Computed values

## Ca2Ni4AgSb3 (P-4m2)
PBEsol results
volume: 18.6 Å3/atom

## MnB4 (Pnnm), +3% biaxial strain in the (100) plane
PBEsol results
volume: 7.5 Å3/atom
observed: unstrained MnB4 (C2/m): volume = 7.33 Å³/atom (diffraction)

## C10H8BrN3O2 (P21/m)
PET-OMAD-S+D3(BJ) (machine-learned potential) results
volume: 10.3 Å3/atom
observed: volume = 11.25 Å³/atom (295 K, diffraction)

## Li2MgTiS4 (I-4)
PBEsol results
volume: 21.2 Å3/atom

## Cs3ScF6 (Fm-3m)
PET-OMat-S (machine-learned potential) results
volume: 23.3 Å3/atom

## Hg2MgTe3 (P-3m1)
BEEF-vdW results
volume: 29.7 Å3/atom

## Lu3O8 (P-62m)
SevenNet-0 (machine-learned potential) results
volume: 15.9 Å3/atom

## A15 Zr3Sn (Pm-3n)
AM05 results
volume: 21.6 Å3/atom
observed: volume = 22.31 Å³/atom (diffraction)